{"formula": "Rb3MoO3F3", "sg": "R3", "xc": "MACE-MPA-0 (machine-learned potential)", "volume per atom [Å³ per atom]": 20.5}
{"formula": "orthorhombic AlTaTiW", "sg": "Imm2", "xc": "GGA-PBEsol", "volume per atom [Å³ per atom]": 16.1}
{"formula": "orthorhombic CuTi", "sg": "Cmmm", "xc": "PET-OMat-S (machine-learned potential)", "volume per atom [Å³ per atom]": 14.3, "measured": "CuTi (P4/mmm): volume 14.08 Å³/atom (diffraction)"}
{"formula": "YScO3", "sg": "R3c", "xc": "SOGGA", "volume per atom [Å³ per atom]": 12.6}
{"formula": "trigonal BaBr6Ca2", "sg": "P-31m", "xc": "PET-MAD-S 1.6 (machine-learned potential)", "volume per atom [Å³ per atom]": 36.9}
{"formula": "monoclinic HfN4TaZr2", "sg": "P2/m", "xc": "HSE", "volume per atom [Å³ per atom]": 11.4}
{"formula": "TiSi2-type titanium digermanide", "case": "uniaxially strained by -1.5% along [001]", "xc": "SCAN", "volume per atom [Å³ per atom]": 15.5, "measured": "unstrained TiGe2 (Fddd): volume 15.97 Å³/atom (diffraction)"}
{"formula": "orthorhombic CdHfO3 (cadmium hafnate)", "sg": "Cmcm", "xc": "r²SCAN", "volume per atom [Å³ per atom]": 12.3}
{"formula": "hexagonal BBa3O3P", "sg": "P6_3/mmc", "xc": "r2SCAN+D3(BJ)", "volume per atom [Å³ per atom]": 22.1, "measured": "volume 22.13 Å³/atom (diffraction)"}
{"formula": "cubic AsBaLuO6Sr", "sg": "F-43m", "xc": "MACE-MPA-0 (machine-learned potential)", "volume per atom [Å³ per atom]": 13.4}
{"formula": "TiTe2", "sg": "P63/mmc", "xc": "r2SCAN+rVV10", "volume per atom [Å³ per atom]": 27.3, "measured": "TiTe2 (P-3m1): volume 26.76 Å³/atom (diffraction)"}
{"formula": "orthorhombic Al2BP3", "sg": "Imm2", "case": "biaxial ε_∥ = +1.5%, (001) plane", "xc": "SOGGA11", "volume per atom [Å³ per atom]": 17.4}